compound; space group; case; experimental value; method; remark; result
La2Ni2Ga; P4/mbm; -; -; mBEEF; -; DOS near E_F (about ±0.2 eV) 0.668 states/eV per atom
AuAl; P4/nmm; neutral interstitial carbon (C_i), 32-atom supercell, Al-rich conditions; -; HSE06; doubtful: it includes the strain energy of another functional's geometry; defect formation enthalpy ΔH_f 2.78 eV
RhInBi; F-43m; -; -; MACE-MPA-0 (machine-learned potential); without LO-TO splitting; highest-frequency Γ mode without LO–TO splitting 121 cm-1
PdSn4; P4/nbm; (100) slab, 12.9 Å thick layer; -; LDA; -; DOS near E_F (about ±0.2 eV) 0.532 states/eV per atom
RhPt2Ni2Al5; P4/mmm; (110) slab, 4.2 Å thick layer; -; r2SCAN; -; DOS near E_F (about ±0.2 eV) 0.557 states/eV per atom
MgBePb2P4; I-4; -; -; r2SCAN; -; "second-order elastic constant C33 99.42 GPa; second-order elastic constant C44 44.11 GPa; ν_VRH 0.270; longitudinal sound velocity v_l (polycrystalline) 4.597 km/s; isotropic aggregate V_S 2.582 km/s; θ_D from the mean sound velocity 298.5 K"
Sr2CuWO6; I4/m; -; ordered moment = 0.57 μB (for Cu, 3 K, high-flux neutron powder diffraction); r2SCAN; -; maximum local spin moment 0.708 μB
MgCd2Sc3Ta3; Fmm2; -; -; PET-OMat-S (machine-learned potential); -; "isotropic aggregate V_S 1.897 km/s; θ_D from the mean sound velocity 231.5 K"